When Ba4Y2Cu6O13 (Pmmm) is measured, the volume is 13.92 Å³/atom (diffraction). When YBCO6.5 (#69) is calculated with r2SCAN+U, the volume is 14 Å³ per atom.
When CsNa2Te2 (#11) is calculated with r2SCAN+rVV10, the unscreened plasma energy of free electrons is 2.08 eV, the least unscreened plasma energy over polarisations is 0.02 eV, the lowest plasmon is 1.44 eV, the interband onset is 2.43 eV, the width of clear window above plasmon is 0.99 eV and the sunlight absorbed by an opaque piece is 77 %.
When HfZr2Au (#99) is calculated with DFT-r2SCAN, the volume is 21 Å³ per atom.
We ran DFT-r2SCAN on Mn3RuS6 (#148) and found that its formation energy is -0.8 eV per atom.
We ran DFT-r2SCAN on Pd2CuAg3 (#2) and found that its resistivity times mean free path along worst axis is 12.2 ×10⁻¹⁶ Ω m².
When Rh3In (I4/mmm) is calculated with DFT-r2SCAN, the absorption of a small sphere in water (400 to 700 nm) is 10 μm²/μm³ and the absorption of a small sphere in water (700 to 1350 nm) is 2.7 μm²/μm³.
When KInSe (Cmcm) is calculated with r2SCAN+rVV10, the hole mass (along c) is 0.039 m_e, the hole mass (along b) is 1.3 m_e and the hole mass (along a) is 2.8 m_e.
When Ag6MgMo10O33 (#1) is calculated with DFT-HSE06, the calculated band gap is 1.5 eV.
We ran DFT-r2SCAN on Mn6ZnGe6 (#191) and found that its nearest neighbours (Mn–Ge) is 2.52 Å and its nearest neighbours (Zn–Ge) is 2.54 Å.
We ran r2SCAN+rVV10 on Re2OBr8 (#2) and found that its nearest neighbours (Re–O) is 1.82 Å and its nearest neighbours (Re–Br) is 2.43 Å.
We ran DFT-r2SCAN on Cu2HgO3 (#59) and found that its formation energy is -0.6 eV per atom.
When Eu2SBr2 (R-3m) is calculated with r2SCAN+rVV10, the electron density of states mass is 1.7 m_e, the effective density of conduction states at 300 K is 5.7e+19 per cm³, the distance to the next conduction band of its spin is 1.86 eV, the distance to the conduction bottom of the other spin is 0.49 eV, the hole mass is 7.0 m_e and the hole density of states mass is 7.0 m_e.
We ran DFT-r2SCAN on Hf2TiC2 (Pmmn) and found that its volume is 14 Å³ per atom.
When Zr4Ru3Zn (#47) is calculated with DFT-r2SCAN, the volume is 18 Å³ per atom.
We ran DFT-r2SCAN on Hf3Rh4Ge2Si2 (#71) and found that its permittivity at 633 nm (ε1) is 7.2 and its permittivity at 633 nm (ε2) is 22.
Experimentally, SiC (moissanite, P63mc) has a size of the birefringence of 0.043 (synthetic). Experimentally, SiC (phase not stated) has an electronic permittivity of 6.7 (approximate). Experimentally, SiC (trigonal) has a refractive index of 2.654 (293 K). When 27H-carborundum is calculated with r2SCAN shifted to the HSE06 gap, the refractive index at long wavelengths is 2.50, the electronic permittivity is 6.25, the refractive index at 589 nm is 2.57, the birefringence at long wavelengths is 0.036, the birefringence at 589 nm is 0.043 and the Abbe number is 31.